Ga2NP in P3m1, no. 156 was studied in SCAN, where its density of states within about 0.4 eV of the Fermi level equals 0.058 states/eV per atom.

Within PBE0, sodium magnesium trifluoride in Pnma, no. 62 is found to have a calculated widest gap near the Fermi level of 10.13 eV and a calculated gap between filled and empty levels of 10.13 eV.

Within r2SCAN, the (11-20) surface plane of BAlAsSb in R3m, no. 160 (thickness t = 5.8 Å) is found to have an ionization energy of 4.4 eV.

A neutral Li interstitial in SiC in I-4m2 (under +1% of biaxial strain in the (001) plane, 32-atom cell, Si-rich) was studied in r²SCAN+D4 (remark: doubtful: it includes the strain energy of another functional's geometry), where its defect formation energy equals 1.9 eV.

Within PBE, V_Cd (q = 0) in CdInAlO4 in Imma, no. 74 (28-atom supercell) is found to have a net spin moment of the cell of 1.999 μB and a largest spin moment on one atom of 0.425 μB.

ordered Al0.25In0.75Sb in P-43m, no. 215 was studied in PBE, where its volume equals 35 Å³/atom.

Si_P in ordered AlP0.5Sb0.5 in P3m1, no. 156 (dopant: Si, 25%) was studied in mBJ, where its calculated widest gap near the Fermi level equals 0.964 eV and its calculated gap between filled and empty levels equals 0.000 eV.

Within PBEsol, Zr substituting for Al (4-fold site) in theta-Al2O3 in C2/m (1 in 12) is found to have a calculated widest gap near the Fermi level of 3.611 eV and a calculated gap between filled and empty levels of 0.283 eV. When undoped Al2O3 (θ, C2/m) is measured, the band gap is 7.4 eV.

Within PBEsol, the (10-10) surface plane of wurtzite cadmium monoxide in P6_3mc, no. 186 (thickness t = 9.4 Å) is found to have a surface energy of 0.8 J/m2. As measured, CdO (Fm-3m) has a mean surface energy of 0.5 J/m² (rough surface enthalpy from heat of dissolution of powder, heat of solution calorimetry).

A neutral Cd vacancy (site 4 of 4) in MgCd4STe4 in Cm (30-atom cell, from the pure elements) was studied in PET-OMat-S+D3(BJ) (machine-learned potential), where its defect formation energy equals 2.4 eV.

As_S (site 1 of 2) in Cd3SSe2 in Cm, no. 8 (1 out of 6) was studied in PET-OMat-S (machine-learned potential), where its substitution energy equals 1.7 eV.

Within optB88-vdW, 1T-platinum(IV) selenide (remark: doubtful: it includes the strain energy of another functional's geometry) is found to have an energy of formation of -0.4 eV/atom.

CuAu-ordered GaSb0.5As0.5 was studied in PBEsol, where its volume equals 26 Å³/atom.

rock salt aluminium nitride was studied in PBEsol, where its volume equals 8 Å³/atom. In experiments on AlN (P63mc), the volume is 10.43 Å³/atom (diffraction).

The (110) surface plane of zinc blende ZnS in F-43m, no. 216 (thickness t = 7.7 Å) was studied in PET-OMAD-S (machine-learned potential), where its surface energy equals 0.5 J/m2.

Within PBE+D3(BJ), V_Se (q = 0) (site 1 of 3) in ordered NbSe1.5Te0.5 in P3m1, no. 156 ((0001) biaxial strain ε = +1%, 24-atom cell, relative to the pure elements) is found to have a defect formation energy of 2.7 eV.